Simulation summary

Crystal; Symmetry; Method; Result; experiment
MnZnS2; P4/mmm; LDA; "elastic constant C12 53.68 GPa; elastic constant C13 48.79 GPa; elastic constant C33 179.7 GPa; elastic constant C44 39.85 GPa; largest spin moment on one atom 3.530 μB; Poisson's ratio (Hill average) 0.255"; -
L10 NiPd; P4/mmm; GGA-PBEsol; "elastic constant C12 127.0 GPa; elastic constant C13 182.4 GPa; elastic constant C33 258.8 GPa; elastic constant C44 122.9 GPa; largest spin moment on one atom 0.766 μB; Poisson's ratio (Hill average) 0.327"; -
AlCuCo; F4̄3m; GGA-PBEsol; "elastic constant C12 129.9 GPa; elastic constant C44 12.79 GPa; Poisson's ratio (Hill average) 0.462; longitudinal speed of sound in a polycrystal 4.970 km/s; transverse speed of sound in a polycrystal 1.326 km/s; elastic Debye temperature 188.4 K"; -
iron palladium; R3̄m; GGA-PBE; "elastic constant C12 116.6 GPa; elastic constant C13 106.8 GPa; elastic constant C33 313.1 GPa; elastic constant C44 56.43 GPa; largest spin moment on one atom 2.974 μB"; FePd (P4/mmm): ordered moment = 3.01 μB (powder, for Fe, neutron diffraction at room temperature)
NiVSi; F4̄3m; GGA-PBE; "elastic constant C12 132.8 GPa; elastic constant C44 86.18 GPa; largest spin moment on one atom 0.744 μB"; -
Al₂CuCo; P4/mmm; GGA-PBEsol; "elastic constant C12 106.7 GPa; elastic constant C13 141.6 GPa; elastic constant C33 187.9 GPa; elastic constant C44 126.6 GPa"; -
NiPtFeMo; P4mm; GGA-PBE; "elastic constant C12 89.26 GPa; elastic constant C13 157.4 GPa; elastic constant C33 303.2 GPa; elastic constant C44 133.1 GPa; largest spin moment on one atom 2.838 μB; Poisson's ratio (Hill average) 0.285"; -
NiCoFe; I4mm; GGA-PBEsol; "elastic constant C12 116.2 GPa; elastic constant C13 164.1 GPa; elastic constant C33 296.0 GPa; elastic constant C44 121.4 GPa; largest spin moment on one atom 2.494 μB"; -